compound	space group	measured	method	remark	heat of formation [eV per atom]
cesium copper phosphide CsCu4P3	R-3m, no. 166	-	MACE-MPA-0 (machine-learned potential)	-	-0.09
Cd2Mn5Te7	R3m	-	PBEsol	not the ground state	0.00
CaMgAgGa	F-43m	-	MS0	-	-0.30
SrCa2P2	P-3m1	-	mBEEF	-	-1.30
tin lead oxide Sn3Pb5O12	P1, no. 1	-	r²SCAN	-	-1.35
intermetallic MoNi3	Pmmm, no. 47	-	HSE06	-	0.17
Sn4SSeTe2	R3m	-	r²SCAN	-	-0.32
intermetallic Mg3Y3Zn2Al	P-62m, no. 189	-	PBEsol	-	-0.27
YMgNO	Pmc2_1, no. 26	-	PBEsol	-	-2.13
intermetallic CrFe4Pt	F-43m, no. 216	-	r²SCAN	-	0.11
Al5N2P3	R3m, no. 160	-	PBEsol	-	-0.61
ordered Ba0.5Sr0.5CaOTe	P3m1, no. 156	-	PBEsol	-	-2.07
Sr2Rh3Sn	R-3m	-	HSE06	-	-0.58
SnSrN2O8	C2/m, no. 12	-	r2SCAN+D3(BJ)-ATM	-	-0.94
lanthanum zirconium oxide La2Zr2O7	C2/m, no. 12	La2Zr2O7 (Fd-3m): formation enthalpy = -4102 kJ/mol (powder, 298 K, high-temperature oxide melt drop solution calorimetry)	optB86b-vdW	doubtful: it includes the strain energy of another functional's geometry	-3.59
intermetallic Zn5Ag3Al4	Cm, no. 8	-	HSE06	-	0.00
B5P2AsSb2	R3m	-	vdW-DF3-opt2	doubtful: it includes the strain energy of another functional's geometry	0.10
LiSbTe2	P4mm, no. 99	-	PET-OMat-S (machine-learned potential)	-	-0.43
KTlO2	P-3m1	-	PBEsol	-	-1.05
copper aluminum gallium oxide CuAl4GaO8	R3m, no. 160	-	MACE-MPA-0 (machine-learned potential)	-	-2.57
TaSiC2	R3m	-	HSE06	doubtful: it includes the strain energy of another functional's geometry	0.06
TiGe3Te8	P2, no. 3	-	HSE06	-	-0.08
VGeS4	I4_1md, no. 109	-	HSE06	-	-0.39
Ge2Si7C	R3m, no. 160	-	vdW-DF3-opt2	doubtful: it includes the strain energy of another functional's geometry	0.20
SrCaPt2Cd	Imm2	-	PBEsol	-	-0.74
MgLa2TiO6	P21/c	-	HSE06	-	-3.40
Ca2InSbO6	C2/m	-	r²SCAN	-	-2.41
zirconium platinum silicide ZrPtSi2	R-3m, no. 166	-	MS2	-	-0.63
intermetallic Ir2AuZn4	Cmmm, no. 65	-	r2SCAN-L	doubtful: it includes the strain energy of another functional's geometry	-0.25
manganese platinum chloride MnPtCl6	R-3, no. 148	-	r2SCAN+rVV10	doubtful: it includes the strain energy of another functional's geometry	-1.01
GaAlS3	R3c	-	PBEsol	-	-0.83
ordered Hf0.5Ti0.5Te2	I-4m2, no. 119	-	HSE06	doubtful: it includes the strain energy of another functional's geometry	-0.66